TiMo2 (Cmcm) by r2SCAN meta-GGA -> electron-phonon coupling parameter 0.480, electron MFP at room temperature 6.288 nm
hexagonal ScSeH (No. 187) by HSE06 hybrid DFT -> lowest ω_opt(Γ) (< 0 if imaginary) 233.6 cm^-1
1T-NbSe₂ (No. 164), uniaxially strained by +1.5% along [11̄00] by HSE06+D3(BJ) (remark: without LO-TO splitting) -> maximum zone-center phonon frequency (no LO-TO splitting) 333 cm^-1
orthorhombic NaAlPoTe (No. 46) by r2SCAN+D3(BJ)-ATM -> maximum zone-centre vibrational frequency of the computational cell 330.2 cm^-1
tetragonal CuTi₂As₃ (No. 115), cell parameters taken from CuHf₂As₃ by N12 -> DOS near EF (about ±0.2 eV) 0.601 states/eV per atom
hexagonal ZnS, uniaxially strained by -1.6% along [112̄0] by Stillinger-Weber (force field) -> volume per atom 19.7 Å³/atom; vs experimental value: unstrained ZnS (P63mc): volume = 19.81 Å³/atom (diffraction)
HfGe3Zr4N2 (Fmmm) by MS-B86bl -> calculated band gap 0.00 eV
orthorhombic AgIn (No. 51) by vdW-DF3-opt1 -> volume per atom 19.8 Å³/atom
zincblende InN by SCAN+rVV10 -> volume per atom 15.5 Å³/atom; vs experimental value: InN (P63mc): volume = 15.39 Å³/atom (diffraction)
monoclinic Cd₃Zn₂Se₃STe (No. 8) by HSE12s -> calculated band gap 1.38 eV
monoclinic ZnSnS₂ (No. 12) by DFT (PBEsol) (remark: without LO-TO splitting) -> maximum zone-center phonon frequency (no LO-TO splitting) 261 cm^-1
tetragonal Ti₂Hg (No. 139) by r2SCAN meta-GGA -> ΔEf -0.12 eV per atom
monoclinic CsRbScInO₄ (No. 10) by DFT (PBEsol) -> εs 20.5
monoclinic Sr₂SnO₄ (No. 11), 4 GPa by DFT (PBEsol) -> lowest ω_opt(Γ) (< 0 if imaginary) -118.1 cm^-1, one-third of the trace of the high-frequency dielectric tensor 3.627, n∞ (orientational average) 1.905
rhombohedral Ga₃C (No. 166) by HSE06 hybrid DFT -> calculated band gap 0.00 eV
Ca3In2Sn (Cmmm) by HSE06 hybrid DFT -> volume per atom 28.8 Å³/atom